Calculated properties

[r2SCAN] Ti9C6Bi2 [C2/m]: theoretical band gap = 0.00 eV
[HSE06] KLi3Nb4O8 [P-3m1]: theoretical band gap = 2.36 eV
[HSE06] Ca6La5InGa18O6S36 [P1, No. 1]: theoretical band gap = 2.54 eV
[HSE06] Ag3NbSe2S2 [F-43m, No. 216]: theoretical band gap = 2.37 eV
[r²SCAN+rVV10] K3NaSn2Se [Fd-3m, No. 227]: theoretical band gap = 1.91 eV
[HSE06] Ca2Au2O7 [Imma, No. 74]: theoretical band gap = 1.45 eV
[HSE06] Al8CO4N4 [P63mc, No. 186]: theoretical band gap = 0.00 eV
[HSE06] Zn4S3Cl2 [I-4m2, No. 119]: theoretical band gap = 3.88 eV
[HSE06] Ca3Al2Ge3O12 garnet: theoretical band gap = 5.70 eV [experimental value: optical gap = 6.0 eV (garnet, approximate, absorption edge near 210 nm, diffuse reflectance)]
[HSE06] SrLaInSiO6 [R3, No. 146]: theoretical band gap = 5.02 eV
[G0W0 with spin-orbit coupling] LiGa2SbSe2 [P63mc, No. 186]: theoretical band gap = 2.16 eV
[r²SCAN+rVV10] (H3O)Cd(HCl)Cl2F [C2/m, No. 12]: theoretical band gap = 3.07 eV
[HSE06] In7Ga5O18 [P-62m, No. 189]: theoretical band gap = 3.10 eV
[HSE06 with spin-orbit coupling] Al2CTe [I-42d]: theoretical band gap = 1.26 eV
[HSE06] CsPb10ScHfO24 [Cm, No. 8]: theoretical band gap = 1.90 eV
[HSE06] Ag3Al5S9 [C2]: theoretical band gap = 2.92 eV
[G0W0 with spin-orbit coupling] Sr16Sn7PoO32 [P2/m, No. 10]: theoretical band gap = 3.82 eV
[r2SCAN] BaHf8C4O8 [P-3m1, No. 164]: theoretical band gap = 0.00 eV
[r2SCAN] RbIn3Ta3WO12 [R-3m, No. 166]: theoretical band gap = 0.00 eV
[HSE06] Mg4Al6O12Te [I-43m, No. 217]: theoretical band gap = 4.50 eV
[r²SCAN+rVV10] Ba2PdO3 [Immm, No. 71]: theoretical band gap = 0.27 eV
[HSE06] BaHfN2 [P4/nmm, No. 129]: theoretical band gap = 2.28 eV [experimental value: band gap = 2.17 eV (polycrystal, optical absorption edge)]
[r2SCAN] KZr3Te2 [P4/mmm, No. 123]: theoretical band gap = 0.00 eV
[HSE06] GaHf2TaO8 [Imm2, No. 44]: theoretical band gap = 4.48 eV